First-principles data

CeCuOS in P4/nmm, #129 was studied in MACE-MPA-0 (machine-learned potential), where its volume equals 16.4 Å³ per atom. In experiments on it, the volume is 16.06 Å³/atom (diffraction).

Within DFT-LDA, KGaSnS₄ in I-4, #82 (ε_biax = +0.75% in the (001) plane) is found to have a volume of 26.4 Å³ per atom.